Compound	Symmetry	Case	lab value	Theory	Result
Ti6AlSi	P-6m2	-	-	r²SCAN	calculated E_gap 0.00 eV
Sr2CaTeO6	C2/m	-	Sr2CaTeO6 (P21/c): volume 13.91 Å³/atom (diffraction)	r²SCAN	V/N 13.9 Å³ per atom
BaTiGeO5	C2/c	-	-	r²SCAN	net magnetic moment μ 0.00 μB/atom
V2O5	C2/m	-	V2O5 (Pmmn): smallest direct gap 2.3 eV (powder, diffuse reflectance)	HSE06	calculated minimum vertical gap between the valence and conduction bands 3.97 eV
Cs2PdBi2	Cmcm	temperature: 300, doping: 20	-	r²SCAN with spin-orbit coupling	conductivity effective mass at an electron concentration of 10²⁰ cm⁻³ and 300 K 1.08 m_0; peak thermoelectric power factor (PF) for electrons at 300 K with a constant relaxation time of 10 fs 22.7 μW/(cm K²); doping-optimised n-type power factor along the most favourable axis at 300 K for a 10 fs scattering time 55.4 μW/(cm K²); inertial (conductivity) effective mass at 300 K with 10²⁰ holes/cm³ 1.79 m_0; p-type power factor maximised over carrier concentration at 300 K for a 10 fs scattering time 13.5 μW/(cm K²); maximum p-type power factor along the best axis at 300 K (τ = 10 fs) 24.8 μW/(cm K²)
KTaS3	P63mc	-	-	r²SCAN+rVV10	net magnetic moment μ 0.00 μB/atom
Ac2CuO4	I4/mmm	double counting: fixed, kelvin: 600	-	PBEsol+DMFT at 600 K with a fixed double counting, paramagnetic	DMFT-calculated electronic gap of the paramagnet 0.0 eV; DMFT mass enhancement 1.6; DMFT electronic specific heat coefficient per formula unit 3.2 mJ/(mol K²); maximum persistent local magnetic moment along one axis in the paramagnetic state (DMFT) 0.2 Bohr magnetons; largest single-axis instantaneous local moment from dynamical mean-field theory 0.75 Bohr magnetons
HgMn3O6	P2/m	-	-	r²SCAN+U	crystallographic density Dx 6.03 g cm⁻³; E_hull (compound itself excluded from the hull) 69 meV/atom; total DOS at the Fermi energy 0.06 per eV per atom
Ca4LaAs3	I4/mcm	-	-	GGA-PBE	E_form -1.03 eV atom⁻¹
GdPtSn	F-43m	compare: structure	-	RPBE against the same structure	relative energy ΔE_RPBE with respect to the trial's reported lower-energy structure 73 meV/atom
Ag2MoCl4	P4/mcc	-	-	r²SCAN+U+rVV10	net magnetic moment μ 0.00 μB/atom
tetragonal YC2	I4/mmm	-	volume 13.95 Å³/atom (diffraction)	r²SCAN	V/N 13.9 Å³ per atom
SrCm2O4	Cmcm	-	-	r²SCAN	crystallographic density Dx 9.48 g cm⁻³; E_hull (compound itself excluded from the hull) 41 meV/atom; atomization energy per atom 6.27 eV atom⁻¹
Sc(SO4)Br	Pnma	-	-	HSE06	calculated E_gap 4.90 eV
LuCu3O4	Pm-3n	-	-	r²SCAN	E_form -1.58 eV atom⁻¹
NpNi4Hg	F-43m	-	-	r²SCAN	maximum on-site magnetic moment 3.06 Bohr magnetons; magnetisation μ0M 0.00 T; unsigned degree of spin polarisation at EF 0.0 %; magnetic energy difference ΔE = E_other − EFM (lowest-energy other order) -8 meV per magnetic atom
Y3ZrSb5	P63/mcm	-	-	r²SCAN	net magnetic moment μ 0.00 μB/atom
LiBPO4F	Cc	-	-	r²SCAN	E_form -2.62 eV atom⁻¹
α-MoB	-	-	density 8.77 g/cm³ (α, tetragonal, theoretical density)	r²SCAN	crystallographic density Dx 8.61 g cm⁻³; E_hull (compound itself excluded from the hull) -107 meV/atom; atomization energy per atom 6.44 eV atom⁻¹; total DOS at the Fermi energy 0.31 per eV per atom
Cd3N2	R-3c	-	Cd3N2 (Ia-3): density 7.67 g/cm³	r²SCAN	crystallographic density Dx 7.78 g cm⁻³; atomization energy per atom 2.12 eV atom⁻¹; total DOS at the Fermi energy 0.037 per eV per atom
CdFeF4	I4/mcm	start: HSE06	-	spin-polarised G₀W₀@HSE06	height of the lowest empty d state above the conduction band bottom from one-shot GW on top of HSE06 1.87 eV
RbLu2TaO6	P21	-	-	HSE06	calculated E_gap 5.70 eV
Sr2FeUO6	P21/c	-	-	r²SCAN+U	V/N 14.1 Å³ per atom
NaInBr2	Cmcm	-	-	HSE06	calculated minimum vertical gap between the valence and conduction bands 1.91 eV